1. HfTiO4 (I-4m2), (100) surface, 3.9 Å film: GGA-PBE computed band gap 3.63 eV [experiment: HfTiO4 (orthorhombic, Pbcn): optical gap = 3.42 eV (film, as deposited, indirect allowed transition, XPS Hf:Ti 0.48:0.52, optical absorption)]
2. Li$_7$AgAuN$_3$ (R3m, rhombohedral): HSE computed band gap 1.30 eV
3. BaTiS$_3$ (Pm$\bar{3}$m, cubic): HSE computed band gap 0.35 eV [experiment: BaTiS3 (hexagonal, P63cm): band gap = 0.3 eV (approximate value)]
4. TlPb (11$\bar{2}$0) (R$\bar{3}$m, rhombohedral), film thickness 6.9 Å: LDA computed band gap 0.00 eV
5. wurtzite MgSe (P63mc), (10-10) surface, 3.7 Å film: HSE06@PBE computed band gap 4.06 eV [experiment: bulk MgSe (zinc blende, F-43m): band gap = 4.05 eV (300 K)]
6. cubic SbNa$_3$ (110), film thickness 8.0 Å: r²SCAN computed band gap 0.38 eV [experiment: SbNa3 (hexagonal, P63/mmc): band gap = 1.1 eV (n-type photocathode)]
7. ZnPS3 (C2/m), sheet, 2 layers: HSE06@PBE computed band gap 3.26 eV [experiment: bulk ZnPS3 (C2/m): band gap = 3.4 eV]
8. rutile RuO$_2$ (100), film thickness 8.9 Å: AM05 computed band gap 0.00 eV [experiment: bulk RuO2 (rutile, P42/mnm): band gap = 0 eV (metallic, no gap)]
9. InGa2As3 (Imm2), (100) surface, 10.2 Å film: HSEsol computed band gap 1.42 eV
10. matlockite-type BaHCl: HSE06@PBE computed band gap 4.32 eV
11. Ga$_2$InP$_2$As (010) (Imm2, orthorhombic), film thickness 18.0 Å: HSE06@PBE computed band gap 1.20 eV
12. ordered Mg$_{0.75}$Zn$_{0.25}$F$_2$ (Immm, orthorhombic): mBJ computed band gap 8.57 eV
13. rutile (TiO$_2$): RPBE computed band gap 1.98 eV [experiment: band gap = 3.03 eV (rutile, direct forbidden)]
14. ordered Ge$_{0.5}$Si$_{0.5}$O$_2$ (100) (Cmmm, orthorhombic), film thickness 9.2 Å: PBE0@PBE computed band gap 5.41 eV
15. Sn$_2$NBr (Pmn2$_1$, orthorhombic), nanosheet, 2L: PBE+D3(BJ) computed band gap 0.39 eV
16. vacancy-ordered double perovskite Rb$_2$SnBr$_6$ (111), film thickness 6.1 Å: PBE0@PBE computed band gap 3.61 eV
17. wurtzite ZnO (10$\bar{1}$0), film thickness 5.6 Å: HSE06@PBE computed band gap 3.00 eV [experiment: bulk ZnO (wurtzite, P63mc): band gap = 3.2 eV]
18. Hf$_3$SnZr$_4$S$_{16}$ (C2/m, monoclinic): rev-vdW-DF2 computed band gap 0.31 eV
19. ordered GeS$_{0.5}$Te$_{0.5}$ (010) (Cm, monoclinic), film thickness 6.0 Å: WC computed band gap 0.83 eV
20. WZ InP (10$\bar{1}$0), film thickness 14.6 Å: HSE06@PBE computed band gap 1.43 eV [experiment: InP (P63mc): band gap = 1.42 eV (nanostructure, 300 K, photoluminescence)]
21. GePb$_2$SiC$_3$Sn (Pmm2, orthorhombic): r²SCAN computed band gap 0.00 eV
22. MnReSb8 (P1): RPBE computed band gap 0.00 eV
23. diamond-cubic Ge: HSE computed band gap 0.31 eV
24. rock-salt MnO (Fm-3m), (001) surface, 17.4 Å film: vdW-DF-C09 (remark: not the ground state) computed band gap 0.00 eV [experiment: bulk MnO (Fm-3m): band gap = 4.1 eV (powder, O K-edge x-ray emission and absorption)]